First-principles data

PBEsol run on Bi4AsO4I in C2/m finished: VRH shear modulus G = 37.43 GPa, polycrystalline Young's modulus (Hill) = 93.74 GPa, Poisson's ratio (Voigt–Reuss–Hill average) = 0.252, polycrystalline longitudinal sound velocity = 3.473 km s⁻¹, polycrystalline transverse sound velocity = 1.999 km s⁻¹, θ_D from elastic constants = 245.4 K
PET-MAD-S 1.6 (machine-learned potential) run on InAl6PAs6 in Imm2 finished: VRH shear modulus G = 38.58 GPa, polycrystalline Young's modulus (Hill) = 97.22 GPa, Poisson's ratio (Voigt–Reuss–Hill average) = 0.260, empirical-model Hv = 5.825 GPa, polycrystalline longitudinal sound velocity = 5.553 km s⁻¹, polycrystalline transverse sound velocity = 3.162 km s⁻¹
SevenNet-l3i5 (machine-learned potential) run on zinc metastannate (ZnSnO3) in R32 finished: VRH shear modulus G = 48.50 GPa, polycrystalline Young's modulus (Hill) = 131.4 GPa, C11 = 241.4 GPa, C12 = 136.3 GPa, C13 = 95.26 GPa, C33 = 227.9 GPa
SevenNet-l3i5 (machine-learned potential) run on ZnGePSb in I212121 finished: VRH shear modulus G = 20.51 GPa, polycrystalline Young's modulus (Hill) = 54.71 GPa
MACE-MPA-0 (machine-learned potential) run on Hf2GeSiO8 in I-4 finished: VRH shear modulus G = 96.49 GPa, polycrystalline Young's modulus (Hill) = 253.0 GPa, C11 = 411.2 GPa, C12 = 168.2 GPa, C13 = 140.2 GPa, C33 = 312.1 GPa
MACE-MPA-0 (machine-learned potential) run on cubic perovskite CaNbO3 finished: VRH shear modulus G = 65.91 GPa, polycrystalline Young's modulus (Hill) = 177.4 GPa, C11 = 376.1 GPa, C12 = 99.10 GPa, C44 = 38.04 GPa, Poisson's ratio (Voigt–Reuss–Hill average) = 0.346
SevenNet-l3i5 (machine-learned potential) run on Al4HfZrC5 in R3m finished: VRH shear modulus G = 124.4 GPa, polycrystalline Young's modulus (Hill) = 301.9 GPa, C11 = 350.9 GPa, C12 = 105.6 GPa, C13 = 77.66 GPa, C33 = 357.4 GPa
PET-OMAD-S (machine-learned potential) run on In4GaAlN6 (indium gallium aluminum nitride) in P3m1 finished: VRH shear modulus G = 59.36 GPa, polycrystalline Young's modulus (Hill) = 156.7 GPa, C11 = 224.5 GPa, C12 = 104.0 GPa, C13 = 95.14 GPa, C33 = 267.4 GPa
SevenNet-l3i5 (machine-learned potential) run on 2H-Si0.5Ge0.5 finished: VRH shear modulus G = 38.52 GPa, polycrystalline Young's modulus (Hill) = 98.06 GPa, energy relative to the Imm2 phase = 36.60 meV atom⁻¹, Poisson's ratio (Voigt–Reuss–Hill average) = 0.273, empirical-model Hv = 5.817 GPa, polycrystalline longitudinal sound velocity = 5.686 km s⁻¹
PET-MAD-S 1.6 (machine-learned potential) run on TaSiC2 in P63mc finished: VRH shear modulus G = 109.8 GPa, polycrystalline Young's modulus (Hill) = 280.1 GPa, C11 = 367.9 GPa, C12 = 91.89 GPa, C13 = 131.0 GPa, C33 = 438.4 GPa
GFN1-xTB (tight binding) run on germanium (Ge) finished: VRH shear modulus G = 32.40 GPa, polycrystalline Young's modulus (Hill) = 84.09 GPa, C11 = 103.5 GPa, C12 = 52.16 GPa, C44 = 37.85 GPa, Poisson's ratio (Voigt–Reuss–Hill average) = 0.298 [measured: shear modulus 52 GPa (300 K), Young's modulus 128 GPa, C11 128.9 GPa (single crystal, 298 K), C12 48.3 GPa (single crystal, 300 K), C44 67 GPa (cubic, single crystal, 298 K, adiabatic), Poisson's ratio 0.207 (isotropic average of measured elastic constants)]
PET-MAD-S 1.6 (machine-learned potential) run on Cs2CuBiF6 (cesium copper bismuth fluoride) in P4/mmm finished: VRH shear modulus G = 20.70 GPa, polycrystalline Young's modulus (Hill) = 52.17 GPa, C11 = 116.4 GPa, C12 = 30.82 GPa, C13 = 21.81 GPa, C33 = 27.50 GPa
PET-OMat-S (machine-learned potential) run on ordered InP0.5Sb0.5 in P3m1 finished: VRH shear modulus G = 20.49 GPa, polycrystalline Young's modulus (Hill) = 53.17 GPa, C11 = 72.61 GPa, C12 = 33.16 GPa, C13 = 22.34 GPa, C33 = 94.12 GPa
PET-OMat-S (machine-learned potential) run on HfAlB4 in Pmmm finished: VRH shear modulus G = 137.5 GPa, polycrystalline Young's modulus (Hill) = 335.4 GPa
MACE-MPA-0 (machine-learned potential) run on Pd2IrPtGe4 (palladium iridium platinum germanide) in Pm finished: VRH shear modulus G = 48.31 GPa, polycrystalline Young's modulus (Hill) = 129.7 GPa, Poisson's ratio (Voigt–Reuss–Hill average) = 0.343, polycrystalline longitudinal sound velocity = 4.231 km s⁻¹, polycrystalline transverse sound velocity = 2.070 km s⁻¹, θ_D from elastic constants = 272.5 K
PET-OMat-S (machine-learned potential) run on Zn2SnGeN4 in Pc finished: VRH shear modulus G = 76.85 GPa, polycrystalline Young's modulus (Hill) = 195.3 GPa, Poisson's ratio (Voigt–Reuss–Hill average) = 0.271, polycrystalline longitudinal sound velocity = 6.322 km s⁻¹, polycrystalline transverse sound velocity = 3.545 km s⁻¹, θ_D from elastic constants = 501.7 K